Simulation summary

InGaAlP3 in Imm2 | GFN1-xTB (tight binding) | compression modulus: 72 GPa
Pd2In3 in P-3m1, biaxial ε∥ = -1.6%, (0001) plane | DFT-PBEsol | frequency of the lowest Γ-point optical mode (negative values denote imaginary frequencies): 95.82 cm-1
SrNi2Cu3 in P6/mmm, using the SrNi2Zn3 cell parameters | DFT (LDA) | net magnetization: 0.0 μB per atom
CaF2 in Fm-3m, -1% uniaxial strain along [110] | DFT-r2SCAN (remark: without LO-TO splitting) | highest optical phonon frequency at Γ: 332 cm-1; vs observed: unstrained CaF2 (fluorite, Fm-3m): highest zone-centre phonon = 320 cm⁻¹ (Raman spectroscopy)
Al5N2P3 in R3m | r2SCAN+SOC (remark: doubtful: the gap is so narrow that the bands may be inverted) | electron band mass: 0.20 m0
Pb2SrS3 in Immm | SOGGA11 | vt (polycrystal): 2.127 km s⁻¹ | Debye temperature (elastic): 235.5 K
Ag3PdAl3 in I4mm | DFT-PBEsol | density of states within about 0.4 eV of the Fermi energy: 0.280 states/eV per atom | ω_max(Γ) of the simulation cell: 317.1 cm-1
Li4BaN2 in I4_1/amd | DFT-PBEsol (remark: doubtful) | average electronic part of the relative permittivity: 7.146 | average κL at room temperature: 7.369 W/mK | κL perpendicular to c at room temperature: 9.635 W/mK | c-axis lattice thermal conductivity at room temperature: 2.835 W/mK | average κL at room temperature (isotopically pure): 7.537 W/mK | polarization-averaged long-wavelength refractive index: 2.673
Na2Ta2SeS3 in P3m1 | DFT-PBEsol | low-frequency dielectric constant: 13
Ba4LiZn in P4/mmm | DFT-r2SCAN | density of states within about 0.2 eV of the Fermi energy: 1.143 states/eV per atom
AlClBr2 in P1 | r2SCAN+D3(BJ) | volumetric mass density: 3.595 g/cm³ | average nearest-neighbor distance: 2.411 Å | length of lattice vector a: 6.146 Å | b-axis length: 6.223 Å | length of lattice vector c: 6.505 Å | average distance from the Al site to its 6 nearest neighbors: 2.441 Å
AuCuIn4 in P4/mmm | DFT (LDA) | density of states within about 0.2 eV of the Fermi energy: 0.326 states/eV per atom
Li2BaO2 in P-3m1 | RPA@r2SCAN | formation enthalpy: -2.2 eV per atom
HfTi2Re in Immm | DFT (LDA) | density of states within about 0.2 eV of the Fermi energy: 1.070 states/eV per atom | average electron speed at the Fermi level: 2.808 10⁵ m/s
BeHg3S2Se2 in Fmm2, +2% biaxial strain in the (001) plane | r2SCANh | calculated band gap: 1.1 eV
Nb2Fe3Co in R-3m | r2SCAN-L | net magnetization: 0.7 μB per atom
Ru2Al3 in I4/mmm | DFT (LDA) | density of states within about 0.2 eV of the Fermi energy: 0.283 states/eV per atom
palladium(IV) fluoride (PdF4) in Fdd2, biaxial ε∥ = +2.4%, (001) plane | DFT-r2SCAN | mean atomic volume: 13 Å^3/atom; vs observed: unstrained PdF4 (Fdd2): volume = 12.57 Å³/atom (diffraction)
Fe2CrCSn in P4/mmm, ε_[001] = +3%, uniaxial | DFT-r2SCAN | mean atomic volume: 13 Å^3/atom
pyrite-type silicon(IV) oxide | DFT-r2SCAN (remark: without LO-TO splitting) | highest optical phonon frequency at Γ: 832 cm-1; vs observed: SiO2 (rutile (stishovite), P42/mnm): highest zone-centre phonon = 967 cm⁻¹ (Raman scattering)
Cd5Cu in P4/mmm | DFT-r2SCAN | frequency of the lowest Γ-point optical mode (negative values denote imaginary frequencies): 24.40 cm-1
β-molybdenum monoboride in Cmcm, biaxial ε∥ = +1%, (010) plane | optB88-vdW | mean atomic volume: 11 Å^3/atom; vs observed: unstrained MoB (I41/amd): volume = 10.23 Å³/atom (diffraction)
Pb4ZnS2Te3 in R3m | DFT (LDA) | calculated band gap: 0.4 eV
layered LiMoO2 in R-3m | DFT (LDA) | frequency of the lowest Γ-point optical mode (negative values denote imaginary frequencies): 287.2 cm-1